First-principles data

Ni5MnAs [P4/mmm] by r²SCAN -> cell volume per atom 12.0 Å3/atom
BaAg4Te3 [P4/mmm] by r2SCAN+rVV10 -> cell volume per atom 27.1 Å3/atom
CdSbSe2Cl [Pnma] by r2SCAN+rVV10 -> cell volume per atom 25.5 Å3/atom
ordered Mg0.2Hg0.8Te [I-4] by r²SCAN -> cell volume per atom 35.1 Å3/atom
Rb3AgSi4 [Pmmn] by r²SCAN -> cell volume per atom 32.2 Å3/atom
PdMnO4 [P2_1/c] by r²SCAN -> cell volume per atom 9.8 Å3/atom
Zn3Sc2 [I4/mmm] by r²SCAN -> cell volume per atom 17.6 Å3/atom
Sc3TeSe3 [I4_132] by r²SCAN -> cell volume per atom 24.9 Å3/atom
chalcopyrite ZnSiP2 [I-42d] by HSE06 -> cell volume per atom 19.1 Å3/atom
TaGdSi [P4/nmm] by r²SCAN -> cell volume per atom 21.0 Å3/atom
ordered In1.5Ga0.5O3 [Ia-3] by r2SCAN+rVV10 -> cell volume per atom 12.2 Å3/atom
HfNb2Mo [F-43m] by r²SCAN -> cell volume per atom 18.1 Å3/atom
SrCl4 [P-1] by r²SCAN -> cell volume per atom 29.6 Å3/atom
Hg2CuBS4 [I-42m] by r2SCAN+D4 -> cell volume per atom 19.2 Å3/atom
ScTiSn [P4/nmm] by r²SCAN -> cell volume per atom 21.6 Å3/atom
LiNbO3-type ZnSnO3 [R3c] by r2SCANh -> cell volume per atom 11.1 Å3/atom
NdCu3Ni4O12 [Im-3] by r²SCAN -> cell volume per atom 9.3 Å3/atom
LaNaSe4 [P4/nbm] by r2SCAN+rVV10 -> cell volume per atom 25.6 Å3/atom
scandium carbodiimide [R-3c] by r2SCAN+rVV10 -> cell volume per atom 13.3 Å3/atom
K2NiF4-type VSr2O4 by r²SCAN -> cell volume per atom 13.1 Å3/atom [experimental value: volume = 13.22 Å³/atom (diffraction)]
iron selenide [P4/nmm], spin-restricted by r2SCAN+rVV10 -> cell volume per atom 18.1 Å3/atom [experimental value: FeSe (P4/nmm): volume = 19.65 Å³/atom (293 K, diffraction)]
CaPdIn2 [Cmcm] by r²SCAN -> cell volume per atom 22.7 Å3/atom
CdPr3N [Pm-3m] by r²SCAN -> cell volume per atom 26.2 Å3/atom
AcHg2O [P4/nmm] by r²SCAN -> cell volume per atom 23.9 Å3/atom